First-principles data

ordered Zr$_{0.5}$Ti$_{0.5}$SSe, 2D sheet, uniaxial strain of +2% in the sheet plane, transverse to the shortest primitive vector; GFN1-xTB (tight binding); E$_{strain}$: 2.071 meV/atom; uniaxial membrane stress (negative in compression): 0.855 N/m
Ga$_{4}$Sb$_{3}$Bi (space group No. 25); MACE-MPA-0 (machine-learned potential); lowest zone-centre optic mode frequency (negative when imaginary): 43.69 1/cm
WTi2ReS8 (space group No. 187), (0001) biaxial strain, ε = -0.8%; PBE+D3(BJ); E$_{strain}$: 1.965 meV/atom; average of the two in-plane principal stresses (tension taken as positive): -1.893 GPa
CaPbZr$_{2}$O$_{6}$ (space group No. 121), fixed SrPbZr$_{2}$O$_{6}$ cell; RPBE (remark: doubtful); electron effective mass: 0.52 m0
alpha-Sn (space group Fd-3m); PET-OMat-S (machine-learned potential); G$_{Hill}$: 17.57 GPa; E$_{Hill}$: 44.93 GPa; c$_{11}$: 48.68 GPa; c$_{12}$: 26.43 GPa; c$_{44}$: 23.87 GPa; ν$_{H}$: 0.279; vs measured: C11 = 69 GPa (cubic, single crystal), C12 = 29 GPa (diamond), C44 = 36.2 GPa (inelastic neutron scattering); Sn (I41/amd): shear modulus = 20 GPa; Sn (beta (white tin), I41/amd): Poisson's ratio = 0.33; Sn (β, I41/amd): Young's modulus = 50 GPa
CdZnO2 (space group P3m1); PET-OMat-S+D3(BJ) (machine-learned potential) (remark: without LO-TO splitting); highest optical phonon frequency at Γ: 530 1/cm
Ta3Ti2WN6 (space group P3), +1.2% biaxial strain in the (0001) plane; DFT (LDA); DOS within ~0.4 eV of E$_{F}$: 0.130 states/eV per atom; E$_{strain}$: 6.956 meV/atom; average of the two in-plane principal stresses (tension taken as positive): 8.510 GPa
RbLaAsCl (space group No. 160); DFT-PBEsol; density: 4.239 g/cm^3; mean NN distance: 3.085 Å; unit-cell edge length a: 4.432 Å; c: 23.12 Å; ⟨d⟩ from the Rb site to its 6 NNs: 3.420 Å
ordered Si$_{0.5}$Ge$_{0.25}$Sn$_{0.25}$ (space group No. 115), under uniaxial strain of +1.6% in the [110] direction, other dimensions fixed; LAK; theoretical energy band gap: 0.62 eV
ordered Mg$_{0.5}$Zn$_{0.5}$O (space group No. 115), sheared by +5.4% between the [100] and [001] axes; rigid-ion Morse (force field); E$_{strain}$: 6.789 meV/atom; shear stress: 3.398 GPa
Mg$_{2}$LaTe$_{3}$F (space group No. 187), under biaxial strain of +1.6% in the (0001) plane; PBE0@PBE; theoretical energy band gap: 3.24 eV
RuNiGeSi (space group Pm); DFT-PBE (remark: doubtful); DOS within ~0.2 eV of E$_{F}$: 0.254 states/eV per atom
Al$_{5}$InN$_{6}$ (space group No. 157), under biaxial strain of +1.5% in the (0001) plane; DFT-PBE; volume: 11.7 A^3/atom
zinc-blende Sn$_{0.5}$Ge$_{0.5}$; SevenNet-0 (machine-learned potential); energy relative to the P3m1 phase: -17.60 meV/atom
ScInAlN$_{3}$ (space group No. 44), -1.5% uniaxial deformation along [001]; SevenNet-l3i5 (machine-learned potential); E$_{strain}$: 2.269 meV/atom; axial stress under uniaxial loading (tensile positive): -4.422 GPa
NaLi$_{2}$O$_{3}$ (space group No. 38); DFT-PBEsol; harmonic average of the effective mass of holes over crystal directions: 2.551 m0
Cu2Sb-type MnAlGe (space group P4/nmm); DFT-PBEsol; DOS within ~0.2 eV of E$_{F}$: 0.533 states/eV per atom; near-E$_{F}$ spin polarization: -49.70 %; highest spin magnetic moment among all atomic sites: 1.735 Bohr magnetons; vs measured: ordered moment = 1.4 μB (powder, for Mn, neutron diffraction)
CoNiAl$_{2}$ (space group No. 4), 6 GPa; optB88-vdW; DOS within ~0.2 eV of E$_{F}$: 0.725 states/eV per atom
Ir2P (space group Fm-3m); PET-OMat-S (machine-learned potential); bulk modulus K: 272 GPa; vs measured: bulk modulus = 306 GPa (cubic anti-fluorite (CaF2-type), 300 K, synchrotron powder XRD in diamond anvil cell)
TiTaRu2 (space group P4/mmm), at 8 GPa; MACE-MPA-0 (machine-learned potential); volume: 14.7 A^3/atom
CoCu (space group No. 187); r2SCAN+rVV10; volume: 11.2 A^3/atom
ZnBi$_{2}$O$_{6}$ (space group No. 136); SevenNet-l3i5 (machine-learned potential); ΔE$_{f}$: -0.92 eV per atom
La$_{2}$In$_{3}$Sn$_{2}$Pb (space group No. 47); PET-MAD-S 1.6 (machine-learned potential); ΔE$_{f}$: -0.61 eV per atom
MoCl$_{6}$ (space group No. 229); DFT (LDA); volume: 31.1 A^3/atom
ScYO$_{3}$ (space group No. 155); DFT-PBEsol; ΔE$_{f}$: -3.61 eV per atom
NaHSO$_{4}$ (space group No. 14); DFT-r2SCAN; volume: 11.6 A^3/atom
CuPt-ordered InSb$_{0.5}$As$_{0.5}$, under biaxial strain of +1.2% in the (0001) plane; DFT-PBEsol; E$_{strain}$: 2.635 meV/atom; average of the two in-plane principal stresses (tension taken as positive): 1.112 GPa
ordered Sn$_{0.3}$Si$_{0.2}$Ge$_{0.5}$ (space group No. 160); DFT-r2SCAN; DOS within ~0.2 eV of E$_{F}$: 0.041 states/eV per atom
Pt$_{5}$InAl (space group No. 123); DFT-PBE; lowest zone-centre optic mode frequency (negative when imaginary): 58.15 1/cm
ordered In$_{0.5}$Ga$_{0.5}$Sb (space group No. 156); DFT-PBE; lowest zone-centre optic mode frequency (negative when imaginary): 33.45 1/cm
SnSe, 2D sheet, biaxially strained in plane by +3%; DFT-PBE; theoretical smallest valence-to-conduction band gap at the same k-point: 1.299 eV
Si$_{2}$CN$_{4}$ (space group No. 41), under biaxial strain of -2% in the (001) plane; DFT-PBEsol; electron effective mass: 0.88 m0